Computed values

BaMgBiF [P4/nmm], S at the F position (S_F), 1 in every 8 substituted | r²SCAN | calculated widest gap in the density of states around EF 1.321 eV | calculated E_LUMO − E_HOMO 0.000 eV [measured: undoped BaMgBiF (LaOAgS-type (1111) tetragonal, P4/nmm): band gap = 0.9 eV (powder, diffuse reflectance)]